PET-OMat-S (machine-learned potential) predicts that CsTi₂CP (#99) has a C11 of 106.0 GPa, a C12 of 63.51 GPa, a C13 of 13.54 GPa, a C33 of 64.12 GPa and a C44 of -0.89 GPa.

MACE-MPA-0 (machine-learned potential) predicts that Zn (zinc) (#225) has a C11 of 93.47 GPa, a C12 of 47.18 GPa and a C44 of -1.84 GPa.

EAM (force field) gives Pd (palladium) (#229) a C11 of 165.2 GPa, a C12 of 178.2 GPa and a C44 of 83.74 GPa.

PET-MAD-S 1.6 (machine-learned potential) gives Ag₃Cl₂F (#139) a C11 of 52.09 GPa, a C12 of 47.30 GPa, a C13 of 39.43 GPa, a C33 of 85.93 GPa, a C44 of -6.24 GPa and a maximum phonon frequency at Γ (simulation cell) of 289.9 1/cm.

DFT-r2SCAN predicts that CaH2 (P42/mnm) has a C11 of 30.91 GPa, a C12 of 39.05 GPa, a C13 of 23.99 GPa, a C33 of 94.02 GPa and a C44 of 23.83 GPa.

DFT-PBEsol predicts that bcc nickel has a C11 of 167.6 GPa, a C12 of 246.0 GPa, a C44 of 172.3 GPa and a largest on-site spin moment of 0.541 Bohr magnetons. In experiments on Ni (Fm-3m), the ordered moment is 0.6 μB (for Ni, reduced to saturation at 0 K).

DFT-PBEsol predicts that RuCuAl₄ (#97) (remark: doubtful: the cell is unstable against strain in DFT) has a C11 of 138.3 GPa, a C12 of 155.4 GPa, a C13 of 63.37 GPa, a C33 of 177.3 GPa and a C44 of 41.38 GPa.

PET-OMat-S (machine-learned potential) predicts that Hf₃P₂S₃ (#189) has a C11 of 231.6 GPa, a C12 of 111.4 GPa, a C13 of 31.00 GPa, a C33 of 152.2 GPa and a C44 of -32.83 GPa.

SevenNet-l3i5+D3(BJ) (machine-learned potential) gives LaScTa₂O₈ (#82) a C11 of 171.0 GPa, a C12 of 180.9 GPa, a C13 of 84.97 GPa, a C33 of 180.3 GPa, a C44 of 12.78 GPa and a maximum phonon frequency at Γ (simulation cell) of 792.4 1/cm.

PET-OMat-S (machine-learned potential) gives CaInAl2As (P3m1) (remark: doubtful: the cell is unstable against strain in DFT) a C11 of 51.05 GPa, a C12 of 58.15 GPa, a C13 of 28.99 GPa, a C33 of 62.23 GPa and a C44 of 5.33 GPa.

MACE-MPA-0 (machine-learned potential) gives CaZrO₃ (calcium zirconate) (#156) a C11 of 205.9 GPa, a C12 of 185.7 GPa, a C13 of 97.45 GPa, a C33 of 183.0 GPa and a C44 of 72.91 GPa.

SevenNet-0 (machine-learned potential) gives In₂GeMoS₈ (#119) a C11 of 1.14 GPa, a C12 of 4.65 GPa, a C13 of 3.89 GPa, a C33 of 37.63 GPa, a C44 of -4.67 GPa and a maximum phonon frequency at Γ (simulation cell) of 437.6 1/cm.